Simulation summary

| formula | space group | experiment | method | volume [Å3/atom] |
|---|---|---|---|---|
| NaTlBi2 | P4/mmm | - | r²SCAN+rVV10 | 30 |
| ZrThF₈ | No. 81 | - | r2SCAN | 12 |
| CuRbSe | No. 63 | - | r²SCAN+rVV10 | 32 |
| CaN₈ | No. 123 | - | r2SCAN | 23 |
| HgCdSi2As4 | I-4 | - | HSE06 | 24 |
| WLa₂O₆ | No. 68 | WLa2O6 (Pmn21): volume 15.04 Å³/atom (298 K, diffraction) | r2SCAN | 15 |
| BaSnB₂O₆ | No. 205 | - | r²SCAN+rVV10 | 12 |
| NbSbO4 | P-1 | NbSbO4 (Pna21): volume 13.47 Å³/atom (diffraction) | r2SCAN | 14 |